First-principles data

Ti2GeC MAX phase (P6_3/mmc) by DFT-HSE06 => computed E_gap 0.0 eV [expt.: band gap 0 eV (a metal, no gap)]
triclinic Mg2V2O7 (P-1) by DFT-r2SCAN => r2SCAN electronic dielectric constant 3.98
cubic Ta2VOs (Fm-3m) by DFT-r2SCAN => mean atomic volume 16 Å3/atom
Zr3Ni4Ge4 (Immm), (015) surface, no spin by DFT-r2SCAN => surface energy per unit area 1.8 J/m²
layered perovskite Sr2RuO4, pH: 7 by a Pourbaix diagram (r²SCAN, with tabulated energies of ions and oxides) => Pourbaix decomposition energy at pH 7 and 1.23 V 0.43 eV atom⁻¹, fraction of non-O, non-H atoms dissolved or released as gas at pH 7 and 1.23 V 67 %, volume ratio of oxygen-containing solid products to the parent phase at pH 7 and 1.23 V 0.3
monoclinic Sc36Co13In5 (010) surface (C2/m) by DFT-r2SCAN (remark: on (010), next to Sc) => kinetic barrier to dissociation of surface-bound CH4 with the r2SCAN meta-GGA 0.57 eV, energy barrier for dissociating gaseous CH4 on the surface (r²SCAN) 0.409 eV, ETS for CH4 dissociation in r2SCAN 0.41 eV
orthorhombic MgAlBO4 (Pnma) by DFT-r2SCAN => separation between the STH level and the top of the valence band 2.48 eV, stabilisation energy of the self-trapped hole relative to the delocalised hole 0.94 eV
orthorhombic Ga2TiO5 (Pnnm) by DFT-r2SCAN => magnetic moment 0.0 μ_B/atom